Formula  Symmetry  System  Theory  Remark  Result  experiment
manganosite (MnO)  -  -  PBE  not the ground state  atomic volume 11.0 Å³/atom  volume = 10.97 Å³/atom (diffraction)
trigonal AlCu$_3$In$_2$O$_6$  P$\bar{3}$m1, no. 164  -0.5% isotropic strain within the (10$\bar{1}$0) plane  PBEsol  -  m$_e$* 0.56 mₑ  -
InTe  -  nanosheet, uniaxial strain ε$_{yy}$ = +1%, y in-plane and ⊥ shortest lattice vector  revPBE+SOC  -  electron affinity (EA) 3.97 eV  -
trigonal AgMn$_3$O$_8$Y  P3m1, no. 156  -  PBE+U  -  formation enthalpy -1.96 eV atom⁻¹  -